According to LDA, V2Pt6B (space group Fm-3m) (remark: doubtful: it includes the strain energy of another functional's geometry) has a formation energy of -0.2 eV atom⁻¹.
According to HSE06, La2Pd4Al3Si (space group P-4m2) (+2.4% biaxial strain in the (100) plane) has a theoretical band gap E_g of 0.0 eV.
At the PBEsol level, Ta9Ir (space group C2/m) (+2% uniaxial strain along [010]) shows an average DOS within approximately ±0.2 eV of the Fermi level of 0.892 states/eV per atom, an elastic strain energy of 4.034 meV atom⁻¹ and a uniaxial stress (tension positive) of 3.870 GPa.
At the PBEsol level, Mo2WGe2 (space group P4/mbm) shows an atomic volume of 15 Å3/atom.
According to PBEsol+DMFT, Ni2Co4Al3 (space group P-3m1) (on the lattice of Ti2Co4Al3) has a highest long-lived on-site d-electron moment in the paramagnetic (PM) phase of 0.811 μB, a largest instantaneous d-shell moment m_inst of 1.559 μB and a quasiparticle mass enhancement 1/Z of 2.477.
At the PBEsol level, ScMnF5 (space group C2/c) shows an electron effective mass of 2.93 m0.
According to evGW0@PBEsol, a sheet of Al2Si2P3Br3 has a theoretical band gap E_g of 4.2 eV.
At the HSE06 level, MgBeZn4S6 (space group Cm) (-2% uniaxial strain along [100]) shows a unit-cell edge length a of 6.435 Å, a lattice constant b of 11.46 Å, a unit-cell parameter c of 6.232 Å, a mass per unit volume of 3.519 g/cm3, a ⟨d_NN⟩ of 2.248 Å and a shortest S–neighbor distance in the first coordination shell of 2.121 Å.
At the SevenNet-l3i5 (machine-learned potential) level, YSe (space group Pm-3m) shows an atomic volume of 23 Å3/atom. In the lab, YSe (Fm-3m) shows a volume of 23.19 Å³/atom (diffraction).
At the PBEsol level, Cs2MnF2I4 (space group I4/mmm) shows an average DOS within approximately ±0.2 eV of the Fermi level of 0.168 states/eV per atom, a spin polarization near the Fermi level of 28.04 % and a largest atomic spin magnetic moment of 3.039 μB.
According to rev-vdW-DF2, BiSbSe2Te (space group R-3m) has a theoretical direct gap E_g,dir of 0.334 eV. Experimentally, BiSbSe2Te (alloy, R-3m) has a band gap of 0.26 eV (5 K, onset of infrared transmittance).
According to SCAN+rVV10, body-centered cubic Ag has an average DOS within approximately ±0.2 eV of the Fermi level of 0.270 states/eV per atom and a Fermi-surface average of v_F of 14.31 10⁵ m/s.
According to HSE06, VPd6Au2 (space group C2/m) has a theoretical band gap E_g of 0.0 eV.
At the r2SCAN level, Zr2AuIn3 (space group R-3m) shows an atomic volume of 21 Å3/atom.
According to HSE06, MgCoNi3O8 (space group R-3m) has an average DOS within approximately ±0.4 eV of the Fermi level of 0.358 states/eV per atom.
According to PBEsol+D3(BJ), InGeP (space group P3m1) (-1.5% biaxial strain in the (0001) plane) has an elastic strain energy of 5.300 meV atom⁻¹ and an average in-plane stress (σ_xx + σ_yy)/2 (tensile > 0) of -2.368 GPa.
At the PBEsol level, TaRuFeIn (space group F-43m) shows an atomic volume of 15 Å3/atom.
At the PBEsol level, Ta3TiMo2Pt2 (space group I4mm) shows an atomic volume of 16 Å3/atom.
According to PBEsol, Ni7Si (space group Fm-3m) (-2.4% uniaxial strain along [111]) has a total magnetic moment per atom of 0.3 μB per atom.
At the PET-OMAD-S+D3(BJ) (machine-learned potential) level, Al6Se5S (space group P3m1) shows a formation energy of -0.6 eV atom⁻¹.
At the PET-MAD-S 1.6 (machine-learned potential) level, BeHg3S4 (space group P-43m) shows a bulk modulus of 64 GPa.
According to GFN1-xTB (tight binding), SnGeSi10 (space group P3m1) (remark: without LO-TO splitting) has a highest optical phonon frequency at Γ of 466 1/cm.
According to LDA, HgGeS (space group P3m1) has an optical transition energy (median) of 2.914 eV.
According to HSE06, Nb3Ru6AlNi2 (space group Immm) (on the lattice of Nb3Ru6Ti2Al) has a theoretical band gap E_g of 0.0 eV.